Ni₃PtFe₂Mn₄ (space group #99)
functional: HISS
calculated band gap: 0.00 eV

Ga₃Ta₅ (space group #140), (100) facet, 10.2 Å thick film
functional: HSE12s
calculated band gap: 0.00 eV

ThCs₂I₆ (space group #225)
functional: hybrid DFT (HSE06)
calculated band gap: 4.04 eV

Ca3InN3 (space group P63/m), (0001) surface, 7.5 Å film
functional: hybrid DFT (HSE06)
calculated band gap: 1.74 eV

Sn₃Ca₁₂SiO₄ (space group #229)
functional: DFT (r2SCAN)
calculated band gap: 0.16 eV

HgMg₃Se₂Te₂ (space group #38)
functional: B1WC
calculated band gap: 1.75 eV

NbBC (space group #187)
functional: hybrid DFT (HSE06)
calculated band gap: 0.00 eV

ZnSnPSb (space group Cc), (010) surface, 8.4 Å film
functional: hybrid DFT (HSE06)
calculated band gap: 1.00 eV

BaCs₂I₄ (space group #12)
functional: DFT (LDA)
calculated band gap: 3.24 eV

Ca₂AsI (space group #166), (112̄0) facet, 4.3 Å thick film
functional: HISS+SOC
calculated band gap: 2.20 eV

Y2RuCo, (110) film, about 7 Å thick, with Pt for the outermost Co
functional: hybrid DFT (HSE06)
calculated band gap: 0.00 eV

GaInP₂ (space group #26), (110) facet, 10.3 Å thick film
functional: hybrid DFT (HSE06)
calculated band gap: 2.08 eV
lab value: bulk GaInP2 (alloy, F-43m): band gap 1.9 eV (295 K)